Computed values

At the PBE level, ordered PbS0.2Te0.8 (space group I4/mmm) (at 1.5 GPa) shows a unit-cell edge length a of 4.529 Å, a cell parameter along the c axis of 31.89 Å, a calculated density of 8.015 g/cm3 and a mean NN distance of 3.123 Å.
At the PBE+U level, MgVOF3 (space group C2221) shows a unit-cell edge length a of 5.550 Å, a unit cell dimension b of 9.917 Å and a cell parameter along the c axis of 5.585 Å.
According to PBEsol, LiHfZr2 (space group Pmm2) (at 1.5 GPa) has a unit-cell edge length a of 3.004 Å, a unit cell dimension b of 5.000 Å, a cell parameter along the c axis of 5.449 Å, a calculated density of 7.464 g/cm3, a mean NN distance of 3.004 Å and a shortest bond length from Hf to its first coordination sphere of 3.004 Å.
At the PBE level, AgI (space group F-43m) shows a unit-cell edge length a of 6.628 Å, a calculated density of 5.356 g/cm3, a mean NN distance of 2.870 Å, a shortest bond length from I to its first coordination sphere of 2.870 Å and a longest I bond length in the first coordination shell of 2.870 Å. When AgI (F-43m) is measured, a = 6.48 Å (zinc blende (γ)) and the density is 5.67 g/cm³ (sphalerite).
According to PBEsol, CsRbAg4I6 (space group Amm2) (-1.2% uniaxial strain along [010]) has a unit-cell edge length a of 5.817 Å, a unit cell dimension b of 11.07 Å, a cell parameter along the c axis of 14.07 Å, a calculated density of 5.174 g/cm3, a mean NN distance of 2.969 Å and a shortest bond length from I to its first coordination sphere of 2.773 Å.
At the PBE level, Ga3Al3AsP5 (space group P1) shows a unit-cell edge length a of 5.545 Å, a unit cell dimension b of 6.786 Å, a cell parameter along the c axis of 7.839 Å, a calculated density of 3.378 g/cm3, a mean NN distance of 2.389 Å and a shortest bond length from Al to its first coordination sphere of 2.380 Å.
At the PBEsol level, Sn2SSe (space group R-3m) (at 0.5 GPa) shows a unit-cell edge length a of 4.125 Å, a cell parameter along the c axis of 20.14 Å, a calculated density of 5.847 g/cm3, a mean NN distance of 2.894 Å and an average nearest-neighbor distance at the 6-coordinate Sn site of 2.914 Å.
According to PBE, Pb4Zn2SeTe5 (space group Pm) (-1.6% biaxial strain in the (010) plane) has a unit-cell edge length a of 7.648 Å, a unit cell dimension b of 4.500 Å, a cell parameter along the c axis of 12.14 Å, a calculated density of 6.870 g/cm3, a mean NN distance of 2.842 Å and a shortest bond length from Zn to its first coordination sphere of 2.589 Å.
At the PBE level, Li2Ni3C2 (space group Pbam) shows a unit-cell edge length a of 5.508 Å, a unit cell dimension b of 8.503 Å and a cell parameter along the c axis of 2.656 Å.
At the PBEsol level, Sn3Si7C2 (space group P3m1) (at 8 GPa) shows a unit-cell edge length a of 3.782 Å, a cell parameter along the c axis of 18.51 Å, a calculated density of 4.176 g/cm3, a mean NN distance of 2.200 Å, a shortest bond length from Sn to its first coordination sphere of 2.089 Å and a longest Sn bond length in the first coordination shell of 2.509 Å.
According to PBE, ScZnInO4 (space group R3m) (-1% biaxial strain in the (0001) plane) has a unit-cell edge length a of 3.403 Å, a cell parameter along the c axis of 27.07 Å, a calculated density of 5.306 g/cm3, a mean NN distance of 2.048 Å, a shortest bond length from Zn to its first coordination sphere of 1.997 Å and a longest Zn bond length in the first coordination shell of 2.052 Å.
According to r2SCAN, TiSiN2O (space group Cc) (at 8 GPa) has a unit-cell edge length a of 9.310 Å, a unit cell dimension b of 5.515 Å, a cell parameter along the c axis of 4.885 Å, a calculated density of 3.177 g/cm3, a mean NN distance of 1.694 Å and a shortest bond length from O to its first coordination sphere of 1.619 Å.
At the r2SCAN level, Zn3SSe2 (space group Cmc21) (-4.5% biaxial strain in the (100) plane) shows a unit-cell edge length a of 12.34 Å, a unit cell dimension b of 6.506 Å, a cell parameter along the c axis of 6.164 Å, a calculated density of 5.184 g/cm3, a mean NN distance of 2.338 Å and a shortest bond length from S to its first coordination sphere of 2.295 Å.
According to LDA, ordered Hg0.5Zn0.5Se (space group R3m) has a unit-cell edge length a of 4.111 Å, a cell parameter along the c axis of 20.35 Å, a calculated density of 7.093 g/cm3 and a mean NN distance of 2.473 Å.
According to PBE, Mo10Ge3Si3 (space group Fmm2) (-1.6% uniaxial strain along [100]) has a unit-cell edge length a of 4.862 Å, a unit cell dimension b of 13.91 Å, a cell parameter along the c axis of 13.88 Å, a calculated density of 8.928 g/cm3, a mean NN distance of 2.532 Å and a shortest bond length from Ge to its first coordination sphere of 2.570 Å.
According to r2SCAN, ThBi2 (space group P4/nmm) (at 1 GPa) has a unit-cell edge length a of 4.524 Å, a cell parameter along the c axis of 9.314 Å, a calculated density of 11.32 g/cm3, a mean NN distance of 3.264 Å, a shortest bond length from Th to its first coordination sphere of 3.296 Å and a longest Th bond length in the first coordination shell of 3.440 Å. In experiments on ThBi2 (C38 (Cu2Sb type), P4/nmm) at ambient pressure, a = 4.495, c = 9.308 Å.
At the PBE level, Hf2Ti2CN3 (space group Pmm2) (+3% biaxial strain in the (010) plane) shows a unit-cell edge length a of 3.230 Å, a unit cell dimension b of 4.393 Å, a cell parameter along the c axis of 6.440 Å, a calculated density of 9.209 g/cm3, a mean NN distance of 2.194 Å and a shortest bond length from C to its first coordination sphere of 2.198 Å.
According to PBE+D3(BJ), zinc-blende ZnO has a unit-cell edge length a of 4.595 Å, a calculated density of 5.572 g/cm3, a mean NN distance of 1.990 Å and a closest interatomic contact involving zinc of 1.990 Å. When it is measured, a = 4.463 Å (zinc blende). When ZnO (phase not stated) is measured, the density is 5.68 g/cm³ (single crystal, hexagonal, class 6mm).
According to PBE, SrCaZr2O6 (space group P4/mmm) has a unit-cell edge length a of 4.146 Å, a cell parameter along the c axis of 8.292 Å, a calculated density of 4.731 g/cm3 and a mean NN distance of 2.239 Å.
According to PBE, TiSiO4 (space group R-3m) (at 8 GPa) has a unit-cell edge length a of 5.315 Å, a cell parameter along the c axis of 28.37 Å, a calculated density of 2.009 g/cm3 and a mean NN distance of 1.666 Å.
According to r2SCAN, trigonal Se (space group P3121) (remark: doubtful) has a unit-cell edge length a of 4.490 Å. Measurements on it find a = 4.368, c = 4.958 Å (trigonal chain structure, x-ray diffraction).
According to r2SCAN, Ta5WN3 (space group Cm) has a unit-cell edge length a of 5.264 Å, a unit cell dimension b of 9.111 Å, a cell parameter along the c axis of 4.936 Å, a calculated density of 15.86 g/cm3, a mean NN distance of 2.126 Å and an angle between the a and c axes of the conventional cell of 90.36 deg.
At the PBE level, GdAlO3 (space group Pm-3m) shows a unit-cell edge length a of 3.737 Å, a calculated density of 7.389 g/cm3 and a mean NN distance of 2.023 Å. In the lab, GdAlO3 (perovskite, Pnma) shows a density of 7.44 g/cm³ (from unit-cell volume).
According to PBE, FeCoNi2 (space group Fm-3m) has a unit-cell edge length a of 5.656 Å, a calculated density of 8.524 g/cm3 and a mean NN distance of 2.449 Å.